First-principles data

| Compound | Space group | Case | Method | Remark | Result | experiment |
|---|---|---|---|---|---|---|
| perovskite MnVO<sub>3</sub> | Pnma | - | DFT (r2SCAN) | - | mean atomic volume 9.8 Å^3/atom | - |
| PdSi<sub>2</sub>O<sub>6</sub> | C2/m | - | r²SCAN+rVV10 | - | ρ 3.93 g/cm³; energy relative to competing phases 86 meV per atom; E<sub>coh</sub> per atom 5.58 eV atom⁻¹ | - |
| CoFe3O6 | C2 | pair: Co Fe | a learned potential, in random cells that it relaxed and DFT didn't | - | ordering energy from a machine-learned potential -3 meV per atom | - |
| SrReN3 | R3m | - | hybrid DFT (HSE06) | - | computed direct band gap 2.72 eV | - |
| Bi2O2(SeO3) | Cc | - | r²SCAN+rVV10 | - | net spin moment 0.00 μB per atom | - |
| Bi<sub>2</sub>O(SO<sub>4</sub>)Cl<sub>2</sub> | C2/c | - | DFT (r2SCAN) | - | computed direct band gap 3.63 eV | - |
| Ca2PoBr2 | R-3m | - | rev-vdW-DF2 | - | mean atomic volume 33.3 Å^3/atom | - |
| Fe<sub>5</sub>Nb<sub>2</sub>O<sub>12</sub> | R3 | - | r²SCAN+rVV10 | the magnetic order is undecided | maximum local magnetic moment 3.74 μ_B; magnetisation μ<sub>0M</sub> 0.00 T; energy of the lowest non-ferromagnetic order relative to the ferromagnetic state -171 meV per magnetic atom | - |
| MnCl<sub>2</sub> | Pnnm | - | r²SCAN+U+rVV10 | - | mean atomic volume 22.0 Å^3/atom | - |
| Cd2ZnTe3 | R3m | - | hybrid DFT (HSE06) | - | computed direct band gap 1.55 eV | - |
| double perovskite Ba2FeMoO6 | Fm-3m | - | DFT-PBE | - | mean atomic volume 13.4 Å^3/atom | volume = 13.13 Å³/atom (diffraction) |
| TlCuMnTe<sub>2</sub> | I-4m2 | - | r²SCAN+rVV10 | - | formation energy per atom -0.37 eV atom⁻¹ | - |
| Tl2ReO2F4 | C2/m | - | r²SCAN+rVV10 | - | computed band-gap energy 1.83 eV | - |
| Rb<sub>2</sub>LiScF<sub>6</sub> | Fm-3m | - | r²SCAN0 | - | computed band-gap energy 10.77 eV | - |
| MgAlAsSe | P3m1 | - | hybrid DFT (HSE06) | - | computed direct band gap 2.71 eV; ρ 3.83 g/cm³; energy relative to competing phases 120 meV per atom | - |
| KSbF<sub>4</sub> | P4/nmm | - | hybrid DFT (HSE06) | - | computed direct band gap 1.45 eV | - |
| CsC<sub>8</sub>P | C2/m | - | r²SCAN+rVV10 | - | mean atomic volume 14.4 Å^3/atom | - |
| 1T-CrTe<sub>2</sub> | - | - | DFT-PBE | - | mean atomic volume 26.3 Å^3/atom | - |
| Sr<sub>2</sub>La<sub>2</sub>Ni<sub>2</sub>O<sub>7</sub> | C2/m | - | r²SCAN+U | - | formation energy per atom -2.74 eV atom⁻¹ | - |
| YbP<sub>2</sub>O<sub>4</sub>Cl | Imma | - | DFT (r2SCAN) | - | mean atomic volume 23.4 Å^3/atom | - |
| Cs2Ni3S4 | Fmmm | - | DFT-PBE | - | ρ 4.08 g/cm³; energy relative to competing phases -125 meV per atom; E<sub>coh</sub> per atom 3.86 eV atom⁻¹ | - |
| MgAgSb | F-43m | - | r²SCAN+rVV10 | - | elastic shear modulus 19 GPa; elastic modulus 51 GPa | MgAgSb (I-4c2): Young's modulus = 55 GPa (polycrystal, nanostructure, indentation) |
| Pd<sub>5</sub>SbP | P4/mmm | - | DFT (r2SCAN) | - | formation energy per atom -0.47 eV atom⁻¹ | - |
| CeMo3Ru3B5 | P-6 | - | DFT (r2SCAN) | - | mean atomic volume 12.2 Å^3/atom | - |